First-principles data

[PET-OMAD-S (machine-learned potential)] Ti3WSi8 (Amm2) (remark: without LO-TO splitting): highest Γ-point phonon frequency = 456 cm⁻¹
[GGA-PBEsol] InBNP (P3m1), at 4 GPa (remark: without LO-TO splitting): highest Γ-point phonon frequency = 951 cm⁻¹
[PET-OMat-S (machine-learned potential)] TiTa2NbO8 (Cmmm) (remark: without LO-TO splitting): highest Γ-point phonon frequency = 642 cm⁻¹
[SevenNet-l3i5 (machine-learned potential)] SrHfP2 (R-3m), at 0.5 GPa (remark: without LO-TO splitting): highest Γ-point phonon frequency = 305 cm⁻¹
[r²SCAN] TaSi (P63/mmc), at 4.5 GPa (remark: without LO-TO splitting): highest Γ-point phonon frequency = 482 cm⁻¹
[GGA-PBEsol] δ′-NbN (P63/mmc), +2% biaxial strain in the (0001) plane (remark: without LO-TO splitting): highest Γ-point phonon frequency = 644 cm⁻¹
[SevenNet-l3i5 (machine-learned potential)] HgMn2SeTe2 (P3m1) (remark: not the ground state; without LO-TO splitting): highest Γ-point phonon frequency = 183 cm⁻¹
[SevenNet-l3i5+D3(BJ) (machine-learned potential)] bulk Janus 3R-MoSSe, ε = +3% along [11-20], all other strain components zero (remark: without LO-TO splitting): highest Γ-point phonon frequency = 409 cm⁻¹; vs measured: MoSSe (P3m1): highest zone-centre phonon 442 cm⁻¹ (film, 1 layer, 10 K, Raman)